Calculated properties

Crystal	Symmetry	System	Method	Result	lab value
ZrGe$_2$O$_6$	C222, no. 21	-	MACE-MPA-0 (machine-learned potential)	mean atomic volume 20 Å³ per atom	-
Ag$_2$ReTcO$_8$	I$\bar{4}$, no. 82	neutral Ag vacancy (site 1 of 2), 24-atom cell	GGA-PBE	total spin magnetic moment of the cell 1 μB; maximum spin magnetic moment on a single atom 0.209 μB	-
Janus SnSSe	P3m1	-	PBE+D3	calculated E$_g$ 0.7 eV	SnSSe (alloy, P-3m1): band gap 1.59 eV (nanostructure, diffuse reflectance)
MgSiO$_3$	C2/m, no. 12	-	vdW-DF	directional harmonic mean hole mass ⟨1/m$_h$*⟩⁻¹ 2.788 m_0	-